[r2SCAN+SOC] BaSrZn₂SiSn(11-20) surface (#156), 4.4 Å film: valence band maximum below the vacuum level = 3.11 eV
[rVV10] β-As₂Te₃, nanosheet, 2 layers: EA = 4.58 eV
[r²SCAN] TiAg₂Cu₃Al₄(010) surface (#8), 4.1 Å film: density of states within about 0.2 eV of the Fermi energy = 0.547 states/eV per atom
[HISS] CoMnS3 (P21/m), (010) surface, 9.8 Å film: magnetic moment = 0.67 Bohr magnetons per atom
[HSE06] Pd₂Te₃ (#167), S-on-Te substitution, 1 in 18: substitutional energy = 0.55 eV
[Stillinger-Weber (force field)] Cd₃HgSe₂S₂ (#38): VRH shear modulus G = 31.89 GPa, polycrystalline Young's modulus (Hill) = 80.79 GPa, highest Γ-point phonon frequency of the simulation cell = 361.4 cm-1, alloy formation enthalpy from the Amm2 parent compounds Cd₃HgS₄ and Cd₃HgSe₄ = 4.605 meV atom⁻¹, ν_H = 0.267, v_L (polycrystal) = 4.090 km/s
[SevenNet-0 (machine-learned potential)] Zr3AgZn2 (P4/mmm), neutral Ag-on-Zr antisite (13-fold site), 24-atom cell, from the pure elements (remark: doubtful: it relaxed to a cell whose proportions differ from the given one's by over 8%): formation enthalpy = 0.29 eV
[r²SCAN] BaRh2In (R-3m), (10-10) surface, 6.7 Å film: density of states within about 0.2 eV of the Fermi energy = 0.777 states/eV per atom
[rVV10] GaSF (#156): conduction-band effective mass = 0.26 m_e
[DD-PBE0] Mo₂Se₃Te (#160), neutral Mo-on-Te antisite, 24-atom cell (remark: doubtful): theoretical largest energy gap near the Fermi level = 0.272 eV, theoretical HOMO-LUMO gap = 0.272 eV [experiment: Mo2Se3Te (alloy, P63/mmc): optical gap = 1.42 eV (1 layer, photoluminescence peak)]
[OFR2] Cu5AlP (P4/mmm): density of states within about 0.4 eV of the Fermi energy = 0.306 states/eV per atom
[r2SCAN+SOC] Y₂Ge₃ (#71): enthalpy of formation = -0.82 eV/atom
[HSE06] Tl₃PO₄ (#173): theoretical largest energy gap near the Fermi level = 3.434 eV, theoretical HOMO-LUMO gap = 3.434 eV
[GGA-PBEsol] hexagonal U₃O₈: cell length a = 6.760 Å, lattice parameter c = 4.125 Å, density ρ = 8.567 g/cm3, ⟨d_NN⟩ = 2.105 Å, shortest nearest-neighbor distance = 2.063 Å [experiment: U3O8 (phase not stated): density = 8.38 g/cm³ (298 K, orthorhombic)]
[HSE06] ZnIn5Te8 (C2), neutral Zn interstitial, 28-atom cell, from the pure elements (remark: doubtful: it includes the strain energy of another functional's geometry): formation enthalpy = 0.21 eV
[OFR2] PtNi₃GeSi₃ (#146), Co-on-Pt substitution, 1 in 4 (remark: doubtful: it includes the strain energy of another functional's geometry): substitutional energy = -0.65 eV
[BEEF-vdW] Nb3WMo2 (Cm), (010) surface, 8.0 Å film: density of states within about 0.2 eV of the Fermi energy = 1.048 states/eV per atom
[SevenNet-0 (machine-learned potential)] SrTeH₂F₄ (#2) (remark: doubtful): θ_D from elastic constants = 255.5 K
[HSE06] NaO₃(010) surface (#44), 16.2 Å film: density of states within about 0.2 eV of the Fermi energy = 0.216 states/eV per atom
[PET-MAD-S 1.6 (machine-learned potential)] Zr₃CP(100) surface (#63), 6.9 Å film: surface formation energy = 2.59 J/m^2
[r2SCAN+rVV10] TeSe2 (C2/m), sheet, 4 layers: valence band maximum below the vacuum level = 4.91 eV
[HSE06] TiV₃C₂P₂(11-20) surface (#156), 7.6 Å film: density of states within about 0.2 eV of the Fermi energy = 0.366 states/eV per atom
[r²SCAN] Ca₈Sb₅P (#82), neutral Sb vacancy (site 2 of 2), 28-atom cell, from the pure elements: formation enthalpy = 0.61 eV
[r2SCAN+rVV10] CdHgTe₂ (#156) (remark: doubtful: it includes the strain energy of another functional's geometry): enthalpy of formation = -0.32 eV/atom